β-pyrochlore CsW2O6: theory against experiment

Lattice constant a. Calculations give 10.35 Å with PBEsol, 10.28 Å with LDA and 10.44 Å with PBE. Measurements give 10.321 Å (single crystal, 250 K, synchrotron single-crystal X-ray diffraction).